Calculations on LiGa intermetallic [Fd-3m, #227] with PBE yield a formation energy per atom of -0.33 eV atom⁻¹. Experimentally, it has a formation enthalpy of -69 kJ/mol (by direct reaction calorimetry).